{"formula": "La4FeSb2Se10", "sg": "Pbcm", "measured": "volume 25.19 Å³/atom (293 K, diffraction)", "xc": "r2SCANh", "volume [Å³ per atom]": 26}
{"formula": "NaCl-type NaH", "measured": "volume 14.53 Å³/atom (diffraction)", "xc": "PBE+D3", "volume [Å³ per atom]": 13}
{"formula": "CsGdZnTe3", "sg": "Cmcm", "measured": "volume 35.98 Å³/atom (153 K, diffraction)", "xc": "GGA-PBEsol", "volume [Å³ per atom]": 35}
{"formula": "La2ZrS5", "sg": "Pnma", "measured": "volume 21.71 Å³/atom (100 K, diffraction)", "xc": "BLYP", "volume [Å³ per atom]": 24}